Calculated properties

crystal & space group & case & theory & remark & result & measured \\
\hline
antifluorite Rb₂Te & Fm-3m & - & DFT-PBEsol & - & mean electron effective mass 0.29 electron masses & - \\
CuPt-ordered Ga₀.₅Al₀.₅As & - & - & GFN1-xTB (tight binding) & - & elastic Debye temperature 297.9 K & - \\
CaKCO₃F & P-6m2 & +1% biaxial strain in the (0001) plane & DFT-PBE & - & mean electron effective mass 0.61 electron masses & - \\
hexagonal diamond Si & P63/mmc & +1% biaxial strain in the (10-10) plane & spline MEAM (force field) & - & volume 20.3 Å³ per atom & unstrained Si (Fd-3m): volume 20.02 Å³/atom (300 K, diffraction) \\
CdHgI4 & P-4m2 & - & PBE+D3(BJ) & - & volume 40.3 Å³ per atom & - \\
HAlO2 & - & sheet, +1.2% uniaxial strain in its plane, at right angles to a shortest lattice vector & DFT-PBEsol & - & mean electron effective mass 0.66 electron masses & - \\
ordered SnS₀.₂₅Se₀.₇₅ & P4/mmm & - & DFT (r2SCAN) & - & density 5.801 g/cm³; mean distance to the nearest neighbour 2.954 Å; lattice constant a 4.224 Å; lattice constant c 11.94 Å; mean distance from the Sn site to its 6 nearest neighbours 2.986 Å & - \\
ordered MoS₀.₅SeTe₀.₅ & Pm & - & PET-OMat-S+D3(BJ) (machine-learned potential) & - & lowest optical phonon at the zone centre (negative if imaginary) 26.94 cm⁻¹ & - \\
Cd4SSeTe2 & Pm & -1.2% biaxial strain in the (001) plane & optB88-vdW & - & volume 31.9 Å³ per atom & - \\
carobbiite (KF) & - & +2% uniaxial strain along [001], other dimensions held & revPBE+D3(BJ) & doubtful & hole mass (harmonic mean over directions) 2.946 m_e & - \\
ordered Ba₀.₅Sr₀.₅ZrO₃ & P4/mmm & +1.8% shear strain between [100] and [001] & DFT-PBEsol & doubtful & hole mass (harmonic mean over directions) 1.227 m_e & - \\
MoSnS2Se2 & - & sheet & r2SCAN+SOC & - & density of states within about 0.2 eV of the Fermi level 0.474 states/eV per atom & - \\